Simulation summary

AlGaO$_{3}$ (C2/c) (-1.6% biaxial strain in the (001) plane) was studied in HSE06 hybrid DFT, where its calculated smallest direct gap equals 5.204 eV. Experiment gives AlGaO3 (alloy, R-3c) a band gap of 6.45 eV (film, XPS energy-loss onset).
copper(II) oxide (P4/nmm) was studied in rev-vdW-DF2, where its volume equals 11.8 Å³ per atom. As measured, CuO (C2/c) has a volume of 10.13 Å³/atom (diffraction).
Within r2SCAN meta-GGA, IrPb (Cmcm) is found to have a density of 15.78 g/cm³, a mean distance to the nearest neighbour of 2.778 Å, a lattice constant a of 4.140 Å, a lattice constant b of 7.176 Å, a lattice constant c of 5.657 Å and a mean distance from the Pb site to its 6 nearest neighbours of 2.778 Å.
Within B3LYP, CTe2 (P42/mnm) (at 2 GPa) is found to have a calculated smallest direct gap of 1.995 eV.
LiCuSe (P63/mmc) was studied in vdW-DF3-opt2, where its mean electron mass equals 0.07 electron masses.
Ti$_{3}$TaCo$_{4}$Si$_{4}$ (Pmm2) was studied in MACE-MPA-0 (machine-learned potential), where its lowest optical phonon at the zone centre (negative if imaginary) equals 62.23 cm⁻¹.
Within r2SCAN meta-GGA, ScNb$_{2}$O$_{6}$ (P2$_{1}$) (+2% uniaxial strain along [100], other dimensions held) is found to have a density of states within about 0.4 eV of the Fermi level of 0.387 states/eV per atom, an energy relative to the unstrained cell of 4.050 meV/atom and a uniaxial stress, positive in tension of 5.951 GPa.
CaCu$_{2}$Sn$_{2}$ (C2/m) was studied in SevenNet-0 (machine-learned potential), where its volume equals 21.6 Å³ per atom.